DFT results

Crystal	Space group	Functional	Result	observed
EuAg7GaSn3Te4Se8	P1	hybrid DFT (HSE06)	calculated minimum direct energy gap 0.78 eV	-
SnC$_{2}$O$_{6}$	P2$_{1}$/c, #14	DFT (r2SCAN)	calculated minimum direct energy gap 4.66 eV	-
PtPdSe$_{2}$	P4$_{2}$/m, #84	hybrid DFT (HSE06)	calculated minimum direct energy gap 0.86 eV	-
Cs3Ta2As4O12Cl	P21/m	r²SCAN0	calculated minimum direct energy gap 5.50 eV; calculated E$_{g}$ (with SOC) 5.39 eV; crystallographic density D$_{x}$ 4.92 g cm⁻³; signed distance to the hull of all other phases (positive above) -5 meV atom⁻¹	-
MoAu$_{4}$O$_{5}$	I$\bar{4}$, #82	r²SCAN+U	calculated minimum direct energy gap 1.31 eV	-
ZnMg$_{3}$Te$_{4}$	P$\bar{4}$3m, #215	r²SCAN+rVV10	calculated minimum direct energy gap 2.42 eV	-
InKTe$_{2}$	R$\bar{3}$m, #166	hybrid DFT (HSE06)	calculated minimum direct energy gap 1.33 eV; calculated E$_{g}$ (with SOC) 0.79 eV	-
CdIn2GeN4	I-4	hybrid DFT (HSE06)	calculated minimum direct energy gap 1.02 eV; calculated E$_{g}$ (with SOC) 1.02 eV	-
N-apatite (Gd$_{5}$Si$_{3}$O$_{12}$N)	-	hybrid DFT (HSE06)	calculated minimum direct energy gap 3.39 eV	-
Cs2Sb2TeS3	P-1	hybrid DFT (HSE06)	calculated minimum direct energy gap 2.22 eV; calculated E$_{g}$ (with SOC) 2.02 eV	-
Cr$_{3}$Co$_{2}$O$_{12}$	R$\bar{3}$, #148	hybrid DFT (HSE06)	calculated minimum direct energy gap 3.17 eV	-
BiNaO$_{3}$	R$\bar{3}$c, #167	hybrid DFT (HSE06)	calculated minimum direct energy gap 2.67 eV; calculated E$_{g}$ (with SOC) 2.68 eV; crystallographic density D$_{x}$ 6.36 g cm⁻³; signed distance to the hull of all other phases (positive above) 12 meV atom⁻¹	BiNaO3 (R-3): band gap 2.6 eV, density 6.5 g/cm³ (given as relative density)
CsGe$_{2}$SiP$_{3}$	C2/m, #12	hybrid DFT (HSE06)	calculated minimum direct energy gap 1.87 eV	-
CsKPtTe3	P-1	hybrid DFT (HSE06)	calculated minimum direct energy gap 1.38 eV; calculated E$_{g}$ (with SOC) 1.38 eV	-
NbLa$_{3}$O$_{7}$	Cmcm, #63	hybrid DFT (HSE06)	calculated minimum direct energy gap 4.60 eV; crystallographic density D$_{x}$ 6.30 g cm⁻³; signed distance to the hull of all other phases (positive above) 6 meV atom⁻¹	-
PdGeS	Pca2$_{1}$, #29	hybrid DFT (HSE06)	calculated minimum direct energy gap 0.91 eV; calculated E$_{g}$ (with SOC) 0.46 eV	-